[HSE06] GdGa2Sb [P4/mmm]: computed band gap = 0.00 eV
[PBE0] TiMnO3 [R3c], -2.4% biaxial strain in the (0001) plane: computed band gap = 3.66 eV
[DD-RSH-CAM] B1 Cu1 S2 [#4], [001] axis strained uniaxially by +0.75%: computed band gap = 2.56 eV [lab value: unstrained B1 Cu1 S2 (I-42d): band gap 3.61 eV (powder, UV-Vis diffuse reflectance)]
[HSE06] Pt1 S2 Se2 Ti1 [#164], constrained to the TiSnS2Se2 lattice: computed band gap = 0.60 eV
[vdW-DF] Mg1 Ni2 O5 [#63], (110)-layered antiferromagnetic order: computed band gap = 0.00 eV
[DD-RSH-CAM] B2 Ge1 Mg1 O6 [#148]: computed band gap = 8.96 eV
[HSE06] Li7 O6 Ta1 [#146]: computed band gap = 6.13 eV
[optPBE-vdW] Pt1 S6 Sn2 [#12], -0.5% (001) biaxial strain: computed band gap = 1.26 eV
[WC] La4 O7 Pd1 [#12], +1% axial strain along [001] at fixed cross-section: computed band gap = 0.26 eV
[r2SCAN+SOC] C2 Pb1 Se1 Ti4 [#187], constrained to the Zr4PbC2Se lattice: computed band gap = 0.00 eV
[PBEsol] Au5 Ca1 Si2 [#71]: computed band gap = 0.00 eV
[r²SCAN] Na4Li4HfTiO8 [P-1]: computed band gap = 3.26 eV
[HSE06] stannite Cu2CdSnTe4, -2.4% (110) biaxial strain: computed band gap = 0.48 eV
[HSE06] AgIn5 [I4/mcm]: computed band gap = 0.00 eV
[r²SCAN] Co1 Fe1 Ga2 Mn2 Mo2 [#115]: computed band gap = 0.00 eV
[HSE06] FeSi2 [Cmce], at 6 GPa: computed band gap = 1.73 eV [lab value: FeSi2 (beta (orthorhombic), Cmce) at ambient pressure: band gap 0.81 eV (single crystal, 4 K, optical transmission)]